First-principles data

| Compound | Functional | Remark | Calculated band gap [eV] | measured |
|---|---|---|---|---|
| zircon-type neodymium vanadate | r2SCAN+rVV10 | 4f levels left out | 3.37 | band gap = 3.72 eV (optical absorption) |